At the optPBE-vdW level, CuAuInAlTe4 (I-4) (biaxial ε∥ = +1.6%, (110) plane) shows a theoretical energy gap of 0.0 eV.

At the r²SCAN+D3(BJ) level, PbH3BCl5NSi (P2_1/m) shows a density of 2.851 g/cc, an average nearest-neighbor distance of 1.760 Å, an a of 7.738 Å, a length of lattice vector b of 6.990 Å, a c-axis lattice parameter of 9.488 Å and a lattice parameter β (conventional cell) of 91.35 degrees.

At the r²SCAN+D3(BJ) level, WHfS2Te2 (P-3m1) (-1.5% biaxial strain in (0001), no Poisson relaxation) shows an average nearest-neighbor distance of 2.667 Å, a d_min(Hf–first shell) of 2.906 Å and a longest center-to-vertex distance in the Hf coordination polyhedron of 2.906 Å.

At the r2SCAN meta-GGA level, TiMoTaC3 (P3m1) (external pressure of 4 GPa) shows a dilatation ΔV/V of -1.250 %.

At the DFT (PBEsol) level, B2 FeAl shows a magnetization M of 0.3 μB/atom.

According to WC, Sc2AsTe (R-3m) (+3% uniaxial strain along [11-20]) has a density of electronic states g(E) within roughly 0.2 eV on either side of the Fermi level of 0.507 states/eV per atom and a mean magnitude of the group velocity on the Fermi surface of 4.327 10⁵ m/s.

According to DFT (PBEsol), RhCo2Ni8 (C2/m) (-2.4% biaxial strain in (010), no Poisson relaxation) has a theoretical energy gap of 0.0 eV.

According to PET-OMat-S (machine-learned potential), alpha-Na2CO3 (biaxial ε∥ = -0.5%, (0001) plane) has an atomic volume of 13 Å³/atom. Measurements on unstrained Na2CO3 (C2/m) find a volume of 11.52 Å³/atom (diffraction).

At the DD-RSH-CAM level, cubic perovskite TlMnCl3 shows a theoretical energy gap of 6.7 eV.

At the RPA@r²SCAN level, Ba2CaSe3 (P-3m1) shows a formation energy from the elements of -2.3 eV/atom.

According to DFT (PBEsol), BaTeSe2 (P4mm) (remark: doubtful: the k-mesh, or the interpolation on it, may be too coarse) has a density of electronic states g(E) within roughly 0.2 eV on either side of the Fermi level of 0.025 states/eV per atom.

At the HSE06 hybrid DFT level, Y6Ga2CN (P4/mmm) shows a theoretical energy gap of 0.0 eV.

At the v2-sregTM level, Sn3NbS3Se5 (P3m1) shows a theoretical energy gap of 0.0 eV.

According to PBEsol+D3(BJ), Li2MgCdP2 (P-4m2) has an electron band mass of 0.31 m₀.

According to DFT (PBEsol), Cu2ZnSiTe4 (P1) has a median energy of optical transitions of 2.967 eV and an energy per atom referenced to the I-42m atomic arrangement of 4.323 meV/atom.

According to HSE06 hybrid DFT, CaZrN2 (P4/nmm) has a theoretical energy gap of 2.6 eV.